Within PET-MAD-S 1.6 (machine-learned potential), RbLi2BiBr3Cl3 (P1, No. 1) ((100) biaxial strain, ε = +0.5%) is found to have a V/N of 32 A^3/atom.

In experiments on YSi2 (P6/mmm), the volume is 17.71 Å³/atom (diffraction). Within SevenNet-0 (machine-learned potential), hexagonal yttrium disilicide (P6/mmm) is found to have a V/N of 19 A^3/atom.

Within HSE, In3Al3P2Sb4 (P3m1) is found to have a V/N of 29 A^3/atom.

monoclinic Y<sub>3</sub>LuB<sub>4</sub> (Cm) was studied in HSE, where its V/N equals 18 A^3/atom.

tetragonal CsRbHfCl<sub>4</sub>Br<sub>2</sub> (I-4m2) was studied in LDA, where its V/N equals 28 A^3/atom.

Within HSE, tetragonal Zr<sub>6</sub>WPt (I4/mmm) is found to have a V/N of 21 A^3/atom.

Within GGA-PBEsol, GeSiC2 (R3m) (at 20 GPa) is found to have a V/N of 11 A^3/atom.

Within GGA-PBEsol, orthorhombic BaSrCaFeO<sub>5</sub> (Imm2) (at 4 GPa) is found to have a V/N of 13 A^3/atom.

CaNiCu2 (R3m) was studied in r²SCAN, where its V/N equals 17 A^3/atom.

Within SCAN+rVV10, monoclinic TlGaSSe (C2/m) (-1.5% uniaxial strain along [100]) is found to have a V/N of 25 A^3/atom.

Within WC, trigonal CsKSeS (P3m1) is found to have a V/N of 36 A^3/atom.

Within LDA, W3Se2Te4 (P-6m2) (-2.4% uniaxial strain along [0001]) is found to have a V/N of 23 A^3/atom.

Within AM05, hexagonal ZnMoN<sub>2</sub> (P6<sub>3</sub>/mmc) (-0.75% biaxial strain in the (10-10) plane) is found to have a V/N of 10 A^3/atom.

Within GGA-PBEsol, MgLuCu3Ag (R3m) is found to have a V/N of 16 A^3/atom.

In the lab, MnPd (P4/mmm) shows a volume of 14.84 Å³/atom (diffraction). L10 MnPd (P4/mmm) was studied in rSCAN, where its V/N equals 15 A^3/atom.

rhombohedral Cd<sub>4</sub>PbS<sub>4</sub>Se (R3m) was studied in WC, where its V/N equals 27 A^3/atom.